First-principles data

Compound, Space group, Method, Volume [Å³/atom], expt.
cubic La₄HgTe₃, "Pm3̄m, cubic", r²SCAN+rVV10, 33.6, -
NiWO4, P2/c, r2SCAN meta-GGA, 10.6, volume = 10.65 Å³/atom (diffraction)
TmScIn, P63/mmc, r2SCAN meta-GGA, 24.8, -
Y2TiN3, P-3m1, r2SCAN meta-GGA, 12.7, -